Simulation summary

Formula, System, Theory, Volume per atom [Å³ per atom], expt.
2H-AlN, "(0001) biaxial strain, ε = +1%", DFT (LDA), 10.3, unstrained AlN (P63mc): volume 10.43 Å³/atom (diffraction)